Simulation summary

Calculations on the calcium zinc oxide Ca2ZnO3 in P-3m1 with PBEsol+D3(BJ) yield a cell volume per atom of 11.8 Å³/atom. With vdW-DF-cx, we obtain for SbIn3Te6 in P2_1/m a hole effective mass (harmonic mean over directions) of 0.544 mₑ. Calculations on CsRbK2Pt2Te4 in C2 with hybrid DFT (HSE06) yield a shortest bond length from Pt to its first coordination sphere of 2.644 Å and a largest Pt–ligand distance in the first coordination shell of 2.656 Å. With vdW-DF-cx, we obtain for the magnesium cadmium zinc telluride Mg2CdZnTe4 in Cm a cell volume per atom of 33.2 Å³/atom. Calculations on C10H7Sb3 in P-1 with optB88-vdW (remark: doubtful: it includes the strain energy of another functional's geometry) yield an E_f of 0.42 eV atom⁻¹. Calculations on AgCdGaTe2Se in Cc (ε_biax = +1.5% in the (100) plane) with MACE-MPA-0 (machine-learned potential) yield a cell volume per atom of 31.8 Å³/atom. With DFT (r2SCAN), we obtain for the copper zinc oxide CuZnO2 in P3m1 (under uniaxial strain of +2% in the [1-100] direction) a cell volume per atom of 11.6 Å³/atom. Calculations on ordered In4.5Al1.5O in P-3m1 with BEEF-vdW (remark: doubtful: it includes the strain energy of another functional's geometry) yield an E_f of -0.05 eV atom⁻¹. Calculations on the barium bismuth selenide Ba3Bi2Se7 in I4/mmm with DFT (PBEsol) yield an E_f of -0.99 eV atom⁻¹. Calculations on C30H12O4 in P-1 with rVV10 yield a cell volume per atom of 9.5 Å³/atom. Measurements on it find a volume of 9.88 Å³/atom (298 K, diffraction). Calculations on C28H12F4N4O2S2 in P-1 (at 1 GPa) with HSE06+D3 yield a largest F–ligand distance in the first coordination shell of 1.329 Å and a volume change of -6.866 %. Calculations on Fe4SiGe3 in Cm (spins ferromagnetic) with DFT (PBEsol) yield a unit cell dimension a of 11.44 Å, a b of 3.848 Å, a unit-cell parameter c of 4.783 Å, a ρ of 7.618 g/cm3, an average nearest-neighbor distance ⟨dNN⟩ of 2.368 Å and a β (conventional cell) of 103.7 °. Calculations on the Nb-Mo-Co compound Nb5MoCo4 in P4/mmm with SevenNet-l3i5 (machine-learned potential) yield a B0 of 196 GPa. Calculations on SnSb2O6 in C2/c (ε_biax = -0.8% in the (001) plane) with hybrid DFT (HSE06) yield a calculated energy band gap of 0.38 eV. Calculations on CsBiS2 in R3m with TM yield a cell volume per atom of 30.0 Å³/atom. With TASK, we obtain for the hafnium tantalum titanium oxide HfTa2TiO8 in P2/m (7.5 GPa) a N(E) within ~0.4 eV of EF of 0.230 states/eV per atom, a spin polarization ratio near the Fermi energy of 95.05 % and a largest atomic spin magnetic moment of 0.975 μB.